Simulation summary

r²SCAN gives Ta2Si [I4/mcm] ((110)-plane biaxial strain: -2.4%) a lattice parameter a of 6.152 Å, a c of 4.923 Å, a theoretical density of 13.91 g/cc, an avg. NN distance rNN of 2.561 Å, a d_min(Ta–first shell) of 2.583 Å and a first-shell Ta bond distance (max.) of 3.320 Å. Experimentally, unstrained Ta2Si (tetragonal, I4/mcm) has a = 6.157 Å and a density of 13.54 g/cm³ (X-ray density). r²SCAN predicts that CoSi [Pnma] has a lattice parameter a of 5.250 Å, a b lattice parameter of 2.892 Å, a c of 5.981 Å, a theoretical density of 6.366 g/cc, an avg. NN distance rNN of 2.265 Å and a d_min(Co–first shell) of 2.265 Å. In experiments on CoSi (FeSi type, P213), the density is 6.592 g/cm³ (X-ray). r²SCAN predicts that Ni2AuGa [P4/mmm] ((001)-plane biaxial strain: +2.4%) has a lattice parameter a of 3.895 Å, a c of 3.458 Å, a theoretical density of 12.16 g/cc, an avg. NN distance rNN of 2.604 Å, a d_min(Ga–first shell) of 2.604 Å and a first-shell Ga bond distance (max.) of 2.754 Å. r²SCAN predicts that Sr2Ag2AsPO8 [Amm2] has a lattice parameter a of 7.176 Å, a b lattice parameter of 5.983 Å, a c of 9.540 Å, a theoretical density of 5.066 g/cc and an avg. NN distance rNN of 1.843 Å. HSE predicts that Na2PdC2 [P-3m1] (-2.4% strain applied along the [0001] axis) has a lattice parameter a of 4.504 Å, a c of 5.127 Å, a theoretical density of 3.252 g/cc, an avg. NN distance rNN of 1.945 Å, a d_min(Pd–first shell) of 1.940 Å and a first-shell Pd bond distance (max.) of 1.940 Å. Experimentally, unstrained Na2PdC2 (P-3m1) has a = 4.464 Å (powder diffraction). GGA-PBEsol predicts that Fe3Al2Si [P-3m1] has a lattice parameter a of 3.953 Å, a c of 4.856 Å, a theoretical density of 6.307 g/cc and an avg. NN distance rNN of 2.406 Å. rVV10 predicts that CdSbO2F [P21/m] has a lattice parameter a of 5.346 Å, a b lattice parameter of 4.033 Å, a c of 7.493 Å, a theoretical density of 5.909 g/cc, an avg. NN distance rNN of 2.091 Å and a β (conventional cell) of 97.20 deg. HSE gives HgZn5S3Se3 [P3m1] a lattice parameter a of 3.988 Å, a c of 19.61 Å, a theoretical density of 5.290 g/cc and an avg. NN distance rNN of 2.416 Å.